{"formula": "Mg3Zn3STe5", "sg": "P3m1", "xc": "PBEsol+D3(BJ)", "computed band-gap energy [eV]": 1.4}
{"formula": "ScGaN2", "sg": "R-3m", "case": "+1% biaxial strain in the (0001) plane, other dimensions held", "xc": "GGA-PBEsol", "computed band-gap energy [eV]": 1.4}
{"formula": "ZrTiPd2Sn2", "sg": "P-4m2", "case": "at 4 GPa", "xc": "GW (G0W0@PBE)", "computed band-gap energy [eV]": 0.6}
{"formula": "lead zirconium tin oxide Pb2ZrSnO6", "sg": "R3m", "xc": "HSE06@PBE", "computed band-gap energy [eV]": 4.1}
{"formula": "CsInO2", "sg": "P63/mmc", "case": "at 16 GPa", "xc": "GW (G0W0@PBE)", "computed band-gap energy [eV]": 4.1}
{"formula": "gallium nitride GaN", "xc": "GW (G0W0@LDA)", "computed band-gap energy [eV]": 2.9, "experiment": "band gap 3.36 eV (bulk)"}
{"formula": "HfSnO4", "sg": "Cmmm", "case": "+1.6% biaxial strain in the (010) plane", "xc": "HSE06@PBE", "computed band-gap energy [eV]": 3.9}
{"formula": "alpha-Bi2Se3", "xc": "HSE06@PBE", "computed band-gap energy [eV]": 0.5, "experiment": "band gap 0.28 eV (tetradymite type)"}
{"formula": "r-BN", "sg": "R3m", "xc": "HSE06@PBE", "computed band-gap energy [eV]": 5.4, "experiment": "optical gap 5.95 eV (3-layer polytype, 8 K, micro-photoluminescence)"}
{"formula": "rubidium chromium hydride Rb3CrH6", "sg": "I4/mmm", "xc": "GGA-PBEsol", "computed band-gap energy [eV]": 1.8}
{"formula": "tetragonal GeO2", "xc": "GW (G0W0@PBE)", "computed band-gap energy [eV]": 3.5, "experiment": "band gap 4.6 eV (rutile, single crystal, spectroscopic ellipsometry)"}
{"formula": "TlInS2-II", "case": "applied [0001]–[11-20] shear of +6.75%", "xc": "GW (G0W0@PBE)", "computed band-gap energy [eV]": 0.9, "experiment": "unstrained TlInS2 (C2/c): band gap 2.2 eV (indirect)"}
{"formula": "delta-GaSe", "sg": "P63mc", "xc": "LDA", "computed band-gap energy [eV]": 0.5, "experiment": "GaSe (P63mc): band gap 2.3 eV (film, 3 layers, 77 K, scanning tunnelling spectroscopy)"}
{"formula": "niobium tungsten molybdenum sulfide NbWMo2S8", "sg": "Pmm2", "case": "uniaxial strain ∥ [100]: +1.6%", "xc": "rev-vdW-DF2", "computed band-gap energy [eV]": 0.0}
{"formula": "O6 Si2 Ti1", "sg": "C222", "xc": "HSE", "computed band-gap energy [eV]": 6.0}
{"formula": "tetragonal BaTiO3", "case": "under biaxial strain of +0.5% in the (100) plane", "xc": "LDA", "computed band-gap energy [eV]": 1.8, "experiment": "unstrained BaTiO3 (P4mm): band gap 3.2 eV"}
{"formula": "2H-WS2", "sg": "P63/mmc", "xc": "HSE", "computed band-gap energy [eV]": 1.6, "experiment": "band gap 1.35 eV (indirect, bulk)"}
{"formula": "W3Re intermetallic", "sg": "P2/m", "xc": "GGA-PBE", "computed band-gap energy [eV]": 0.0, "experiment": "W3Re (A15, Pm-3n): band gap 0 eV (a metal, no gap)"}
{"formula": "α-RhBi2", "case": "under biaxial strain of -3% in the (001) plane", "xc": "LAK", "computed band-gap energy [eV]": 0.0, "experiment": "unstrained RhBi2 (phase not stated): band gap 0 eV (a metal, no gap)"}
{"formula": "S", "sg": "P3221", "case": "uniaxial strain ∥ [1-100]: -1.5%", "xc": "r2SCAN+D3(BJ)", "computed band-gap energy [eV]": 1.9, "experiment": "unstrained S (native sulfur, Fddd): band gap 2.6 eV (approximate)"}
{"formula": "Ti4PdPt3Sn4 intermetallic", "sg": "P-43m", "xc": "GGA-PBEsol", "computed band-gap energy [eV]": 0.8}
{"formula": "S2 Se2 Sn1 Zr1", "case": "isolated sheet", "xc": "HSE", "remark": "doubtful: so small a gap may close between the k-points", "computed band-gap energy [eV]": 0.1}
{"formula": "BaPb intermetallic", "sg": "Cmcm", "xc": "LDA+SOC", "computed band-gap energy [eV]": 0.0}
{"formula": "Mg3 S5 Se1 Zn3", "sg": "P3m1", "xc": "GGA-PBE", "computed band-gap energy [eV]": 1.7}
{"formula": "HgZn3S2Se2", "sg": "Amm2", "case": "-1% biaxial strain in the (010) plane", "xc": "GGA-PBEsol", "computed band-gap energy [eV]": 0.7}
{"formula": "fluorite-type PbF2", "case": "under biaxial strain of -2.4% in the (001) plane", "xc": "vdW-DF", "computed band-gap energy [eV]": 4.4, "experiment": "unstrained PbF2 (CaF2 type, Fm-3m): band gap 5.0 eV (approximate)"}
{"formula": "MgZn3O4", "sg": "P3m1", "case": "-0.5% biaxial strain in the (0001) plane", "xc": "GGA-PBEsol", "computed band-gap energy [eV]": 1.1, "experiment": "MgZn3O4 (alloy, P63mc): band gap 3.83 eV (film, optical absorption)"}
{"formula": "SnGeO2", "sg": "P4/nmm", "case": "-0.75% biaxial strain in the (001) plane", "xc": "mBJ", "computed band-gap energy [eV]": 1.3}
{"formula": "ordered MoS0.5Se1.5", "sg": "P3m1", "case": "applied [1-100]–[11-20] shear of +4.5%", "xc": "LDA", "computed band-gap energy [eV]": 0.6}
{"formula": "ε-InSe", "sg": "P-6m2", "case": "under biaxial strain of +2% in the (0001) plane, other dimensions fixed", "xc": "optB88-vdW", "computed band-gap energy [eV]": 0.0, "experiment": "unstrained InSe (P-6m2): band gap 1.31 eV (4 K, near-band-edge photoluminescence peak)"}
{"formula": "ordered In0.5Al0.5N", "sg": "P3m1", "xc": "GGA-PBE", "computed band-gap energy [eV]": 1.0, "experiment": "In0.5Al0.5N (alloy, wurtzite, P63mc): optical gap 2.56 eV (film, sputtered on sapphire, degenerate n-type 10^20-10^21 cm-3, Burstein-Moss shifted)"}
{"formula": "yttrium scandium gallium nitride Y6ScGaN8", "sg": "C2/m", "xc": "GGA-PBE", "computed band-gap energy [eV]": 0.3}